Computed values

Experiment gives FeCo2Ga (Fm-3m) at ambient pressure a volume of 11.80 Å³/atom (diffraction). According to BEEF-vdW, Heusler FeCo2Ga (at 4.5 GPa) has a V/N of 11.5 Å3/atom. According to r²SCAN, Hf2In2C (space group No. 166) (+1.5% biaxial strain in the (0001) plane) has a V/N of 19.9 Å3/atom. According to HSE06, TaAu3 (space group No. 139) has a V/N of 17.2 Å3/atom. According to PBEsol, La4NiO8 (space group No. 65) (+0.5% uniaxial strain along [001]) has a V/N of 13.4 Å3/atom. According to r²SCAN, TaSi3C2Ge2 (space group P-4m2) has a V/N of 14.6 Å3/atom. According to r²SCAN, NbSiC2 (space group Pmc21) has a V/N of 11.8 Å3/atom. According to SevenNet-0 (machine-learned potential), AlNbRu4Co2 (space group No. 25) (remark: doubtful: it relaxed to a cell whose proportions differ from the given one's by over 8%) has a V/N of 13.6 Å3/atom. Measurements on unstrained C2H6N10O2 (P-1) find a volume of 8.77 Å³/atom (298 K, diffraction). According to HSE06+D3, C2H6N10O2 (space group No. 2) (+1% biaxial strain in the (001) plane) has a V/N of 9.2 Å3/atom. According to PET-OMat-S (machine-learned potential), V4TiC5 (space group No. 166) has a V/N of 9.2 Å3/atom. At the r²SCAN level, In2Ga3Al3Sb8 (space group No. 156) shows a V/N of 30.7 Å3/atom. According to rVV10, In4Te2SeS (space group No. 160) (+0.75% biaxial strain in the (0001) plane) has a V/N of 33.1 Å3/atom. In experiments on unstrained GdVO4 (I41/amd), the volume is 13.86 Å³/atom (293 K, diffraction). According to MACE-MPA-0 (machine-learned potential), zircon GdVO4 (+1% uniaxial strain along [110]) has a V/N of 14.3 Å3/atom. According to SevenNet-0 (machine-learned potential), Ca2TaPt4Si3 (space group P-4m2) has a V/N of 18.1 Å3/atom. At the r²SCAN level, ScCa2TaO6 (space group No. 123) shows a V/N of 12.9 Å3/atom. According to SevenNet-l3i5 (machine-learned potential), Zr2AuNiCu2In2 (space group No. 115) has a V/N of 17.3 Å3/atom. At the EAM (force field) level, FePtPdCu (space group I-4m2) shows a V/N of 13.0 Å3/atom. At the MS0 level, Ti3Nb3Au2 (space group No. 155) shows a V/N of 16.9 Å3/atom. According to HSE06, LiMgPtPb (space group No. 216) has a V/N of 17.8 Å3/atom. At the PBEsol level, BaNb6O16 (space group No. 38) shows a V/N of 13.0 Å3/atom. According to r²SCAN, Y3MnAl3Si2 (space group No. 189) has a V/N of 19.3 Å3/atom. At the r²SCAN level, Zr5VC6 (space group C2/m) (-1.5% biaxial strain in the (001) plane) shows a V/N of 12.1 Å3/atom. According to r²SCAN, In2GaP2As (space group No. 71) has a V/N of 20.1 Å3/atom. According to PET-OMat-S (machine-learned potential), Cr2NiAu (space group P4/mmm) (-1.2% uniaxial strain along [110]) has a V/N of 12.7 Å3/atom. At the PET-OMat-S+D3(BJ) (machine-learned potential) level, CdN4H8Cl2 (space group No. 12) shows a V/N of 10.2 Å3/atom.